With PET-MAD-S 1.6 (machine-learned potential), we obtain for Mg4HgSTe4 (R3m) a volume of 31.7 Å³/atom.
With HSE06, we obtain for Cu3Au (I4/mmm) a calculated band gap E_g of 0.00 eV. Experiment gives Cu3Au (phase not stated) a band gap of 0 eV (metallic, no gap).
Calculations on Na2Li2Cl3Br (P4/mmm) with r²SCAN+D3(BJ) yield a m_e* of 0.41 m₀.
Calculations on Sn3HfS7Se (P3m1) with r²SCAN+rVV10 (remark: without LO-TO splitting) yield a maximum zone-center phonon frequency (no LO-TO splitting) of 359 1/cm.
With r2SCAN, we obtain for Sr2RuAlO6 (Fm-3m) (remark: not the ground state) a maximum atom-resolved spin moment of 1.709 Bohr magnetons.
Calculations on BaSe (barium selenide) (P6_3/mmc) with PET-OMAD-S (machine-learned potential) yield a K_0 of 37 GPa. As measured, BaSe (Fm-3m) has a bulk modulus of 39.6 GPa (298 K, isothermal).
Calculations on Zn2HgCdSe4 (P3m1) (+2.25% shear strain between [11-20] and [1-100]) with PBEsol (remark: without LO-TO splitting) yield a maximum zone-center phonon frequency (no LO-TO splitting) of 223 1/cm.
With r2SCAN, we obtain for Ge3SiO8 (Pmmm) a length of lattice vector a of 2.827 Å, a b-axis length of 6.146 Å, a c of 6.183 Å, a theoretical density of 5.781 g/cc and an average distance from each atom to its closest neighbor of 1.844 Å.
With r²SCAN-L, we obtain for Ca2N2F (C2/c) (+2% biaxial strain in the (001) plane, other dimensions held) a density of states within about 0.2 eV of the Fermi energy of 0.298 states/eV per atom.
Calculations on GeSi2 (P-3m1) (+1.5% biaxial strain in the (0001) plane) with GFN1-xTB (tight binding) yield a ΔE vs. the undeformed cell of 5.122 meV atom⁻¹ and a mean in-plane stress σ_∥ (positive = tensile) of 2.330 GPa.
Calculations on SnNa2K2O4 (C2/m) with PBEsol yield a ΔE_f of -1.49 eV per atom.
Calculations on Ga3ZnHf2 (R-3m) with r²SCAN+SOC yield a volume of 16.4 Å³/atom.
With HSE06, we obtain for InTiF5 (Imm2) a calculated E_g^dir of 3.012 eV.
Calculations on BaSrSi (F-43m) with LC-ωPBE yield a volume of 39.6 Å³/atom.
With r2SCAN, we obtain for PtLa2Si2Ge (Pmm2) an average distance d_avg from Si to the 3 nearest atoms of 2.435 Å.
Calculations on Sc2NbVO7 (Cm) with PBEsol yield a G_H of 44.48 GPa, a polycrystalline Young's modulus (Hill) of 119.5 GPa, a maximum zone-centre vibrational frequency of the computational cell of 816.5 1/cm, a maximum atom-resolved spin moment of 1.263 Bohr magnetons, a Hill-averaged Poisson ratio of 0.344 and a longitudinal wave velocity of the polycrystalline aggregate of 6.885 km/s.
With r²SCAN+SOC, we obtain for MoW5Si2 (P-4m2) a volume of 14.8 Å³/atom.
Calculations on cubic cerium dioxide with r2SCAN yield a lowest zone-center optical phonon frequency (negative if imaginary) of 267.3 1/cm, an average electronic part of the relative permittivity of 6.935, a mean long-wavelength refractive index of 2.633 and an optical anisotropy Δn (n_e − n_o) of 0.000. In experiments on CeO2 (Fm-3m), the electronic permittivity is 5.31 (single crystal, transmissivity and reflectivity) and the refractive index is 2.2 (cubic, at 5000 nm).
Calculations on PdTe2 (palladium ditelluride) (Pnnm) with PBEsol (remark: without LO-TO splitting) yield a maximum zone-center phonon frequency (no LO-TO splitting) of 161 1/cm.
Calculations on HgCd3Te4 (Amm2) with LDA (remark: without LO-TO splitting) yield a maximum zone-center phonon frequency (no LO-TO splitting) of 156 1/cm.
With PET-OMat-S (machine-learned potential), we obtain for Mg2Zn3S3Te2 (R3m) a lowest zone-center optical phonon frequency (negative if imaginary) of 23.69 1/cm.
Calculations on Ag2HgPbSe2Te2 (Fmm2) with HISS yield a calculated band gap E_g of 0.00 eV.
Calculations on Ba6SeTe3S2 (C2) with LMBJ yield a calculated E_g^dir of 2.576 eV.
Calculations on 2H-WS2 (P63/mmc) with LDA yield a calculated E_g^dir of 1.744 eV. Experiment gives WS2 (P63/mmc) a smallest direct gap of 2.0 eV (300 K, A exciton transition energy, exciton binding not added).